Simulation summary

Q: What does optB88-vdW give for trigonal Nb₂Mo₂SSe₇ in #156 ((0001) biaxial strain, ε∥ = +1%, ε⊥ = 0) (remark: doubtful)?
A: The density of states N(E) averaged over approximately EF ± 0.4 eV is 0.384 states/eV per atom.

Task: estimate the GGA-PBEsol result for orthorhombic lutetium scandium zirconium oxide (LuScZr₂O₇) in #74 (remark: without LO-TO splitting).
Answer: ω_max(Γ) 788 cm-1

Task: estimate the r²SCAN result for monoclinic NiP2 in C2/c (remark: without LO-TO splitting).
Answer: ω_max(Γ) 470 cm-1

Q: What does PET-OMAD-S (machine-learned potential) give for NaCl-type stannous sulfide?
A: The V/N is 23.6 Å^3/atom.
Experimentally, SnS (Fm-3m) has a volume of 24.39 Å³/atom (diffraction).

Task: estimate the GGA-PBEsol result for Li2FeTe2 in P-4m2 (+1% biaxial strain in the (001) plane) (remark: not the ground state).
Answer: density of states N(E) averaged over approximately EF ± 0.2 eV 0.884 states/eV per atom, spin polarisation of the electronic states near the Fermi level -88.17 %, maximum spin magnetic moment on a single atom 3.243 μB, strain-induced change in total energy 0.537 meV per atom and average in-plane stress (tensile positive) 0.413 GPa

Q: What does SevenNet-l3i5 (machine-learned potential) give for trigonal titanium vanadium molybdenum nitride (TiV₂MoN₄) in #164 (P3̄m1 ordered phase, 9% dissimilar pairs)?
A: The V/N is 9.5 Å^3/atom.

Task: estimate the GGA-PBE result for elemental silicon-XII.
Answer: ρ_calc 2.561 g/cm³, average nearest-neighbor distance ⟨dNN⟩ 2.367 Å, lattice parameter a 9.441 Å, length of lattice vector c 5.662 Å and shortest interatomic distance involving Si 2.363 Å
Experimentally, Si (Fd-3m) has a density of 2.3 g/cm³ (bulk).

Q: What does GGA-PBE give for monoclinic sodium scandium gold oxide (NaSc₂AuO₄) in #12?
A: The ρ_calc is 5.410 g/cm³, the average nearest-neighbor distance ⟨dNN⟩ is 2.077 Å, the unit-cell edge length b is 3.261 Å, the length of lattice vector c is 5.608 Å, the lattice parameter β (conventional cell) is 99.17 degrees and the mean Au-site bond distance (CN = 2) is 2.034 Å.